Calculated properties

β-lead monoxide by HSE06 → calculated energy band gap 3.0 eV [measured: band gap 2.5 eV (orthorhombic beta)]
scandium tribromide (space group P6₃/m, No. 176) by HSE06 → calculated energy band gap 3.7 eV [measured: ScBr3 (R-3): optical gap 3.5 eV (p to d band edge, approximate, optical absorption)]
Co₇Ir₂Ru₃ (space group P3m1, No. 156) by BEEF-vdW → calculated energy band gap 0.0 eV
ZrTa3C4 (space group Pm-3m), on the lattice of Ta3MoC4 by HSE06 → calculated energy band gap 0.0 eV
ordered Mo₀.₅W₀.₅S₁.₇₅Te₀.₂₅ (space group P3m1, No. 156), [11-20] axis strained by +1.6%, remaining dimensions unchanged by GFN1-xTB (tight binding) → calculated energy band gap 1.0 eV
ordered HfPtS₁.₅Se₂.₅ (space group P3m1, No. 156), P = 2 GPa by r2SCAN+D3(BJ) → calculated energy band gap 0.2 eV
Bi₄Pd₄TiHf₂ (space group Pm, No. 6) by HSE06 → calculated energy band gap 0.0 eV
AuNaI₆ (space group P-1, No. 2) by B1WC → calculated energy band gap 1.6 eV